DFT results

MgCN2 (Pnma) | PET-OMat-S (machine-learned potential) | average volume per atom: 10.9 Å³/atom
rock-salt scandium mononitride | LAK | average volume per atom: 11.7 Å³/atom; vs experiment: volume = 11.39 Å³/atom (diffraction)
tetragonal Ba2BeN2 (I4/mmm, No. 139) | PET-OMAD-S (machine-learned potential) | average volume per atom: 20.0 Å³/atom
Pd2CuZn (P4mm) | LDA | average volume per atom: 12.8 Å³/atom
MnP-type platinum monogermanide (Pnma, No. 62), +3% biaxial strain in the (001) plane | r²SCAN+D3(BJ)-ATM | average volume per atom: 16.7 Å³/atom; vs experiment: unstrained PtGe (Pnma): volume = 16.08 Å³/atom (diffraction)
rhombohedral ordered Ge0.1Sn0.9 (R3m, No. 160), +3% biaxial strain in the (0001) plane | LDA | average volume per atom: 33.3 Å³/atom
orthorhombic SBr (Aea2, No. 41), at 4 GPa | r²SCAN+rVV10 | average volume per atom: 23.4 Å³/atom; vs experiment: SBr (Aea2) at ambient pressure: volume = 30.02 Å³/atom (diffraction)
tetragonal InGa2P2As (I-4m2, No. 119), at 3 GPa | GFN1-xTB (tight binding) | average volume per atom: 22.8 Å³/atom
tetragonal HfNbCu (P4/nmm, No. 129) | r2SCAN | average volume per atom: 17.1 Å³/atom
L12 NbIr3 | rVV10 | average volume per atom: 15.4 Å³/atom; vs experiment: volume = 14.72 Å³/atom (diffraction)
AlBNP (Pmm2), -1.2% uniaxial strain along [001] | OFR2 | average volume per atom: 11.2 Å³/atom
orthorhombic ordered Sn0.25Ge0.75 (Pmn2_1, No. 31) | PBEsol | average volume per atom: 25.6 Å³/atom